Simulation summary

When the (11-20) surface of trigonal cadmium germanium nitride in P3m1 (4.9 Å film) is calculated with GGA-PBEsol, the electron affinity is 5.07 eV.
When Hf<sub>Zr</sub> in cubic BZO in Pm-3m (1 in 8) is calculated with GGA-PBEsol, the lattice constant a is 4.178 Å, the mean distance from the doped site to its 6 nearest neighbours is 2.082 Å and the change in volume per atom is -0.201 %.
We ran RPBE on the (100) surface of orthorhombic FeNiB<sub>2</sub> in Pmn2<sub>1</sub> (4.6 Å film) (remark: doubtful: it includes the strain energy of another functional's geometry) and found that its surface energy is 2.84 J/m2.
We ran GGA-PBEsol on the (010) surface of CoB in Pnma (9.1 Å film) and found that its surface energy is 3.48 J/m2.
We ran GGA-PBE on V<sub>Mg</sub><sup>0</sup> (site 2 of 3) in monoclinic Mg<sub>5</sub>ZnO<sub>6</sub> in C2/m (36-atom cell) and found that its mean outward shift of the defect site's first shell of neighbours is 0.141 Å and its largest shift of a host atom is 0.183 Å.
When alpha-MoB2 in P6/mmm is calculated with r2SCAN+rVV10, the density of states within about 0.4 eV of the Fermi level is 0.481 states/eV per atom.
When the (001) surface of InSe in Pnnm (10.3 Å film) is calculated with MACE-MPA-0+D3(BJ) (machine-learned potential), the surface energy is 0.59 J/m2.
When orthorhombic TaTiV<sub>2</sub>Si<sub>8</sub> in C222 is calculated with PET-OMat-S (machine-learned potential), the formation energy is -0.49 eV/atom.
When the (111) surface of AuCu3-type ScIn<sub>3</sub> in Pm-3m (7.7 Å film) is calculated with GGA-PBEsol, the surface energy is 0.79 J/m2.
When orthorhombic Be<sub>2</sub>Mg<sub>3</sub>O<sub>5</sub> in Imm2 is calculated with MACE-MPA-0+D3(BJ) (machine-learned potential), the bulk modulus is 122 GPa.
We ran GGA-PBE on the (110) surface of tetragonal LaB<sub>5</sub>P in P4mm (8.9 Å film) and found that its work function is 3.93 eV.
We ran r²SCAN on Ir<sub>Ru</sub> (next to 6 Ge, 6 Ru and 1 Si) in rhombohedral Ru<sub>4</sub>Ge<sub>3</sub>Si in R3 (1 in 16) and found that its lattice constant a is 6.856 Å, its lattice constant c is 8.293 Å, its mean distance from the doped site to its 13 nearest neighbours is 2.783 Å and its change in volume per atom is 0.385 %.
When a freestanding sheet of trigonal MgI<sub>2</sub>O<sub>6</sub> in P3 (1 layer) is calculated with PBE+D3(BJ) (remark: doubtful), the mean distance to the nearest neighbour is 1.872 Å.
We ran r²SCAN on a neutral Se-on-S antisite (site 3 of 4) in Sn4S5TeSe2 in Cm (24-atom cell) and found that its mean outward shift of the defect site's first shell of neighbours is 0.015 Å and its largest shift of a host atom is 0.022 Å.
In experiments on SiO2 (amorphous), the electron affinity is 0.9 eV (300 K, approximate). We ran PBEsol+D3(BJ) on the (0001) surface of alpha-quartz SiO2 in P3221 (9.1 Å film) and found that its electron affinity is 4.53 eV.
We ran DFT-LDA on the (111) surface of cubic strontium fluoride in Fm-3m (6.6 Å film) and found that its computed smallest direct gap is 6.402 eV.
When a neutral Pb vacancy in Mg5Pb in R32 (24-atom cell) is calculated with LDA (VWN) (remark: doubtful), the density of states within about 0.4 eV of the Fermi level is 0.453 states/eV per atom.
Experimentally, GaSe (phase not stated) has an electron affinity of 3.35 eV. When a sheet of beta-GaSe in P63/mmc (1 layer) is calculated with DFT-LDA, the electron affinity is 3.91 eV.
When InSb (F-43m) is measured, the volume is 34.12 Å³/atom (diffraction). When zinc-blende indium(III) antimonide in F-43m is calculated with SevenNet-0 (machine-learned potential), the volume is 36.5 Å³/atom.
We ran r²SCAN on Cr<sub>Ti</sub><sup>0</sup> (site 2 of 2) in tetragonal Ti<sub>3</sub>CrN<sub>4</sub> in P4/mmm (32-atom cell) and found that its mean outward shift of the defect site's first shell of neighbours is -0.017 Å and its largest shift of a host atom is 0.026 Å.
When the (010) surface of monoclinic Zr<sub>2</sub>CoP in P2<sub>1</sub>/m (3.6 Å film) is calculated with DFT-LDA, the work function is 3.78 eV.
When Ge<sub>Mg</sub><sup>0</sup> in tetragonal MgCdGe<sub>2</sub>As<sub>4</sub> in I-4 (32-atom cell, from the pure elements) is calculated with GGA-PBE (remark: doubtful), the formation energy is 1.84 eV.
When the (010) surface of orthorhombic PbSn<sub>3</sub>O<sub>8</sub> in Cmmm (3.4 Å film) is calculated with GGA-PBEsol, the mean distance to the nearest neighbour is 2.038 Å, the distance between the film's outermost nuclei is 2.590 Å and the shortest distance between two atoms is 1.976 Å.
We ran GGA-PBE on a freestanding sheet of Bi<sub>2</sub>SbAs<sub>3</sub>Se<sub>2</sub>Te<sub>7</sub> (remark: doubtful) and found that its ionization potential is 5.11 eV.